With DFT (PBEsol), we obtain for K10N3I in P-6m2, no. 187 (ε_[0001] = +1.2%, uniaxial) an elastic strain energy of 0.486 meV/atom and a σ (uniaxial, tension positive) of 0.347 GPa.

When CaF2 (Fm-3m) is measured, the volume is 13.50 Å³/atom (100 K, diffraction). With PW91, we obtain for CaF2 in P42/mnm a mean atomic volume of 16.3 Å3/atom.

Measurements on Ni (Fm-3m) find an ordered moment of 0.62 μB (for Ni, neutron scattering). Calculations on hexagonal close-packed nickel with DFT (PBEsol) yield a spin polarization near the Fermi level of -83.04 %, a maximum local spin moment of 0.631 μB and an energy relative to bcc of -74.39 meV/atom.

Experimentally, AuTe2I (Pmma) has a volume of 30.24 Å³/atom (diffraction). With PET-MAD-S 1.6 (machine-learned potential), we obtain for AuTe2I in Pmma a mean atomic volume of 31.8 Å3/atom.

Experiment gives SnTe (rock salt, Fm-3m) a zone-centre TO phonon of 3.2 meV, or 25.8 cm⁻¹ (4 K). Calculations on SnTe in R3m with LDA+SOC (remark: without LO-TO splitting) yield a highest phonon wavenumber at q = 0 (without LO–TO splitting) of 38 cm⁻¹.

With DFT (PBE), we obtain for MgHgSeTe in R3m, no. 160 an elastic tensor component C33 of 59.22 GPa, an elastic tensor component C44 of 11.31 GPa, a Poisson's ratio (Hill) of 0.338, a longitudinal sound velocity vl (polycrystalline) of 3.151 km s⁻¹, an isotropic aggregate VS of 1.560 km s⁻¹ and an elastic-constant Debye temperature TD of 164.4 K.

As measured, unstrained InN (P63mc) has a volume of 15.39 Å³/atom (diffraction). With DFT (PBEsol), we obtain for wurtzite indium mononitride in P63mc, no. 186 (biaxially strained by +2.4% in the (0001) plane) a mean atomic volume of 15.8 Å3/atom.

With MACE-MPA-0 (machine-learned potential), we obtain for stishovite (silicon(IV) oxide) in P42/mnm, no. 136 (uniaxially strained by -3.6% along [110], zero transverse strain) an elastic strain energy of 21.06 meV/atom and a σ (uniaxial, tension positive) of -24.30 GPa.

With DFT (PBE), we obtain for Y2InGaO6 in P-6m2, no. 187 (lattice parameters set to Sc2InGaO6 values) a frequency of the lowest Γ-point optical mode (negative values denote imaginary frequencies) of -49.52 cm⁻¹.

Calculations on a two-dimensional crystal of ordered GaSe0.5S0.5 with PBE+D3 yield a theoretical bandgap energy of 2.11 eV.

Calculations on Ba2PbSnF8 in P4mm with SevenNet-l3i5+D3(BJ) (machine-learned potential) yield a frequency of the lowest Γ-point optical mode (negative values denote imaginary frequencies) of 27.01 cm⁻¹.

Calculations on In2AlP2As in P3m1 with GFN1-xTB (tight binding) yield a GH of 21.70 GPa, an aggregate Young's modulus Y (VRH) of 58.39 GPa, an elastic tensor component C11 of 93.47 GPa, an elastic tensor component C12 of 51.35 GPa, an elastic tensor component C13 of 42.39 GPa and an elastic tensor component C33 of 107.5 GPa.

Calculations on ordered Si1.5Ge0.5C in P3m1, no. 156 with PET-OMAD-S (machine-learned potential) yield a frequency of the lowest Γ-point optical mode (negative values denote imaginary frequencies) of -34.10 cm⁻¹.

Calculations on Fe2CoPt5Ni2 in P4mm (-0.5% biaxial strain in the (100) plane) with EAM (force field) yield an elastic strain energy of 0.533 meV/atom and a mean in-plane normal stress in the tension-positive convention of -1.349 GPa.

With DFT (PBE), we obtain for CoPtCu6 in P-6m2, no. 187 (biaxially strained by -0.75% in the (0001) plane) a total magnetic moment per atom of 0.19 μ_B/atom.

With rigid-ion Morse (force field), we obtain for ordered Zr0.5Ti0.5O2 in I-4m2, no. 119 (ε_[110] = +1.2%, uniaxial) a mean atomic volume of 13.0 Å3/atom.

Calculations on CoNiGeSi in Pmm2, no. 25 with DFT (PBEsol) yield a longest Co–neighbour distance in the first coordination sphere of 2.974 angstrom.

When unstrained Cr2F5 (C2/c) is measured, the ordered moment is 2.66 μB (for Cr, 2 K, neutron powder diffraction). With rSCAN, we obtain for dichromium pentafluoride in C2/c, no. 15 (ε_[010] = -2.25%, uniaxial) a maximum local spin moment of 3.473 μB.

With MACE-MPA-0 (machine-learned potential), we obtain for Fe7Pt in Im-3m, no. 229 a GH of 80.35 GPa, an aggregate Young's modulus Y (VRH) of 213.6 GPa, an elastic tensor component C11 of 259.9 GPa, an elastic tensor component C12 of 182.7 GPa, an elastic tensor component C44 of 130.7 GPa and a Poisson's ratio (Hill) of 0.329.

Calculations on Hf3Zr4C2N5 in I4mm, no. 107 (biaxially strained by +0.8% in the (001) plane) with PET-MAD-S 1.6 (machine-learned potential) yield a mean atomic volume of 12.4 Å3/atom.

With DFT (PBEsol), we obtain for PbCdSSe in P3m1, no. 156 a direction-averaged hole mass mh (harmonic mean) of 0.658 mₑ.

Measurements on MgY (Pm-3m) find a volume of 27.37 Å³/atom (diffraction). Calculations on B2 MgY in Pm-3m with WC yield a mean atomic volume of 26.5 Å3/atom.

Calculations on Ru2IrNiSi8 in P2/m, no. 10 with DFT (PBEsol) yield a mean atomic volume of 14.5 Å3/atom.

As measured, AuCu3 (Pm-3m) has a volume of 13.08 Å³/atom (diffraction). Calculations on AuCu3 in R-3m, no. 166 with DFT (PBEsol) yield a mean atomic volume of 13.1 Å3/atom.